Calculated properties

| formula | symmetry | system | theory | result | lab value |
|---|---|---|---|---|---|
| Al2ScSi | I-4m2, no. 119 | (100) surface plane, 3.9 Å film | DFT-PBEsol | vacuum work function 4.00 eV | - |
| MgTe | Fm-3m | - | SCAN | computed band-gap energy 0.88 eV | MgTe (F-43m): band gap 3.5 eV (quoted in the Experimental column of Table 1) |
| LiCa3SbO6 | R-3c | Zn substituting for Ca, 1 in 12 | DFT-PBEsol | substitution energy 4.17 eV | - |
| TiNa2TeO6 | R3, no. 146 | N_O defect (site 2 of 2), 1 in 18 | DFT-PBEsol | total spin magnetic moment of the cell 1 μ_B; largest on-site spin moment 0.664 μ_B | - |